Calculated properties

compound, space group, case, functional, remark, highest zone-center phonon frequency [cm-1], experiment
α-alane (AlH3), -, -, PET-OMAD-S (machine-learned potential), without LO-TO splitting, 1934, -
half-Heusler LiZnN, -, -, LDA, without LO-TO splitting, 497, -
3C-SiC, F-43m, -, Tersoff (force field), without LO-TO splitting, 990, "highest zone-centre phonon = 797.5 cm⁻¹ (3C (zinc blende), 292 K, FTIR reflectance)"
NiRuAl2, P4/mmm, -, LDA, without LO-TO splitting, 398, -
B2 CoAl, Pm-3m, "uniaxial ε_[110] = +2.25%, ε⊥ = 0", SevenNet-l3i5 (machine-learned potential), without LO-TO splitting, 304, -
B2 TiRu, Pm-3m, -, MACE-MPA-0 (machine-learned potential), without LO-TO splitting, 209, -
rock-salt PbSe, Fm-3m, -1.5% biaxial strain in the (111) plane, PBEsol, without LO-TO splitting, 60, unstrained PbSe (Fm-3m): zone-centre TO phonon = 44 cm⁻¹ (300 K)
vacancy-ordered double perovskite Rb2PtCl6, -, -, PBEsol, without LO-TO splitting, 339, -
NiB, Cmcm, (001)-plane biaxial strain: +2%, PBEsol, without LO-TO splitting, 798, -
galena (PbS), Fm-3m, -, LDA, without LO-TO splitting, 80, highest zone-centre phonon = 65 cm⁻¹ (at 300 K)
calcite-type InBO3, -, -, PET-OMAD-S (machine-learned potential), without LO-TO splitting, 1212, -
AlB2P2As, I-4m2, -, PBEsol, without LO-TO splitting, 693, -
L12 Ni3Ge, -, P = 8 GPa, PBEsol, without LO-TO splitting, 321, -
rock-salt ZrC, Fm-3m, -, PBE, without LO-TO splitting, 418, "zone-centre TO phonon = 13 THz (zone-centre optical mode, TO and LO not distinguished)"
Ga3Pt, Pm-3n, -, PBEsol, without LO-TO splitting, 287, -
hexagonal HfB2, -, P = 7.5 GPa, r2SCAN, without LO-TO splitting, 845, -
L12 ScAl3, Pm-3m, P = 15 GPa, PET-OMAD-S (machine-learned potential), without LO-TO splitting, 410, -
alpha-Ti, -, (0001)-plane biaxial strain: -2.4%, PBEsol, without LO-TO splitting, 207, -
LiHgAs, F-43m, -, PBEsol, without LO-TO splitting, 241, -
VGeSi, P4/nmm, -, r2SCAN, without LO-TO splitting, 377, -
rutile SnO2, P4_2/mnm, uniaxial strain ∥ [001]: -1%, AM05, without LO-TO splitting, 718, "unstrained SnO2 (rutile, P42/mnm): highest zone-centre phonon = 779.5 cm⁻¹ (powder, 80 K, Raman spectroscopy)"
rock-salt KH, -, -, PBE, without LO-TO splitting, 437, -
AlB2-type NbB2, P6/mmm, "uniaxial ε_[11-20] = +2%, ε⊥ = 0", r2SCAN, without LO-TO splitting, 783, -
HfMoN2, P-6m2, -, PET-OMAD-S (machine-learned potential), without LO-TO splitting, 575, -
Ga, Cmce, P = 10 GPa, PBE, without LO-TO splitting, 281, Ga (Cmce) at ambient pressure: highest zone-centre phonon = 246 cm⁻¹ (Raman scattering)
Heusler ScCu2In, Fm-3m, -, PBEsol, without LO-TO splitting, 237, -
TiSiO4, I-4m2, -, PBEsol, without LO-TO splitting, 798, -
A15 V3Sn, Pm-3n, -, PET-OMAD-S (machine-learned potential), without LO-TO splitting, 259, -
Sr2NH, R-3m, -, PBEsol, without LO-TO splitting, 698, -
Nowotny–Juza LiZnP, -, -, PBEsol, without LO-TO splitting, 385, highest zone-centre phonon = 363 cm⁻¹ (Raman scattering)
CsCl-type MgAg, -, (001)-plane biaxial strain: +1.5%, PBEsol, "doubtful: the k-mesh, or the interpolation on it, may be too coarse; without LO-TO splitting", 206, -
W2MoC3, P-6m2, -, PBEsol, without LO-TO splitting, 733, -